Ga₃GeCN₃ (Pm), 3 GPa / r²SCAN+D3(BJ)-ATM / ε(0): 10.0
K₃Ag₃Sb₂ (R3̄m) / PBEsol (remark: doubtful) / ε(0): 14.4
CuPbAsO₄ (P1̄), +1.5% biaxial strain in (001), no Poisson relaxation / PBEsol / ε(0): 14.5
Au3NbSeTe3 (R3m) / PBEsol (remark: doubtful) / ε(0): 11.6
cesium titanium(IV) chloride (P3̄m1) / r2SCAN / ε(0): 7.5
tetragonal scheelite bismuth orthovanadate / r2SCAN / ε(0): 74.5; vs experimental value: BiVO4 (C2/c): static permittivity = 68 (polycrystal, microwave measurement at 5 GHz)
CsRbNa₂S₂ (P4mm) / PBEsol+D4 / ε(0): 8.9
Sr₄AsBiO (I4mm), in the unit cell of Sr₄PBiO / PBEsol (remark: doubtful) / ε(0): 21.4
CsBrF₂ (R3̄m) / r2SCAN / ε(0): 6.7
rock-salt strontium monoxide, +1.6% biaxial strain in (001), no Poisson relaxation / PBEsol / ε(0): 22.2; vs experimental value: unstrained SrO (rocksalt, Fm-3m): static permittivity = 13.1
KInS (P21/m), +3% biaxial strain in the (001) plane, other dimensions held / r2SCAN / ε(0): 13.5
Rb₂TeO₂F₄ (I4/m), uniaxial ε_[001] = -2.4%, ε⊥ = 0 / r2SCAN / ε(0): 4.9